LuAgSi (P-62m): calculated and measured properties

Lattice constant c. Measurements give 4.11 Å. Calculations give 4.119 Å with r2SCAN meta-GGA.

Lattice constant a. Experiment gives 6.923 Å. Calculations give 6.909 Å with r2SCAN meta-GGA.